| Crystal | Space group | System | Method | Remark | Mean atomic volume [Å^3/atom] | lab value |
|---|---|---|---|---|---|---|
| Cu1 K1 Se1 | No. 194 | - | HSE | - | 24.7 | volume 24.06 Å³/atom (diffraction) |
| Au4 S1 Se2 Te1 Tl4 | No. 44 | - | HSE | - | 31.1 | - |
| Al2 Br8 Cd1 Zn1 | No. 1 | - | r2SCAN+D3(BJ) | - | 30.6 | - |
| Cs2 Na1 Se1 Ta1 Te3 | No. 8 | - | GGA-PBEsol | - | 38.7 | - |
| cubic perovskite BaRuO3 | Pm-3m | - | OFR2 | doubtful | 12.7 | BaRuO3 (R-3m): volume 13.78 Å³/atom (diffraction) |
| open-framework Si (Si24) | Cmcm | - | HSE | - | 21.6 | Si (Fd-3m): volume 20.02 Å³/atom (diffraction) |
| Ag2CuAl9 | P-3m1 | - | r2SCAN+SOC | - | 15.9 | - |
| Ba2Co3S5 | Cmmm | - | r²SCAN | not the ground state | 24.1 | - |
| ordered GaP0.2Sb0.8 | No. 160 | - | GGA-PBEsol | - | 26.8 | - |
| Ag1 Li1 Pb1 S2 Se2 Sn1 | No. 1 | - | SevenNet-0 (machine-learned potential) | - | 26.5 | - |
| Pt2 Y2 Zn1 | No. 71 | - | r²SCAN | - | 20.5 | - |
| TiNBr (titanium nitride bromide) | No. 166 | - | HSE06+D3(BJ) | - | 15.4 | TiNBr (Pmmn): volume 18.26 Å³/atom (diffraction) |
| Ca1 Se1 Sr1 Te1 | No. 160 | - | PET-MAD-S 1.6 (machine-learned potential) | - | 31.6 | - |
| Cs2ThBr6 | P-3m1 | - | PET-OMat-S (machine-learned potential) | - | 42.2 | - |
| H4 I3 N1 Sn1 | No. 146 | - | GAM | - | 30.4 | - |
| Br1 La1 Li1 N1 | No. 160 | - | GGA-PBEsol | - | 20.9 | - |
| KGeH3 (germylpotassium) | No. 11 | - | r2SCAN+D3(BJ)-ATM | - | 16.2 | - |
| ordered In2S0.5Se0.5 | No. 12 | - | r2SCAN+SOC | - | 26.5 | - |
| InGaSSe | Pm | - | PET-MAD-S 1.6+D3(BJ) (machine-learned potential) | - | 25.3 | - |
| Au2 In1 Mg1 Zr8 | No. 139 | - | GGA-PBEsol | - | 21.2 | - |
| Pd2In3 | P-3m1 | -0.8% biaxial strain in the (0001) plane | HSE03 | - | 19.9 | - |
| Ge2 Sn1 Te4 | No. 12 | - | rev-vdW-DF2 | - | 31.4 | - |
| BaSi6N8O | Imm2 | -3.6% biaxial strain in the (001) plane | r2SCAN+rVV10+SOC | - | 11.2 | - |
| As3 Ga2 In2 Sb1 | No. 156 | +1% biaxial strain in the (0001) plane | PET-OMat-S (machine-learned potential) | - | 28.8 | - |
| Cd2Zn3S2Te3 | R3m | at 1.5 GPa | LDA | - | 24.9 | - |
| ordered Ga0.75Al0.25N | No. 121 | -4.5% uniaxial strain along [001] | CHGNet 0.3.0 (machine-learned potential) | - | 11.3 | - |
| Pd3Pt5Ag | Imm2 | - | EAM (force field) | - | 14.9 | - |
| Sc2Se3 (scandium sesquiselenide) | No. 11 | - | SCAN+rVV10 | - | 24.3 | - |
| Au1 La1 Y1 Zn1 | No. 99 | - | N12 | - | 24.1 | - |
| Pd2Ni | I4/mmm | +3% uniaxial strain along [001] | GGA-PBEsol | - | 13.4 | - |
| Al1 B1 Cu2 S4 | No. 82 | -0.8% biaxial strain in the (001) plane | HSE | - | 16.2 | - |
| Ag1 Au3 Cu2 | No. 12 | - | GGA-PBEsol | - | 15.1 | - |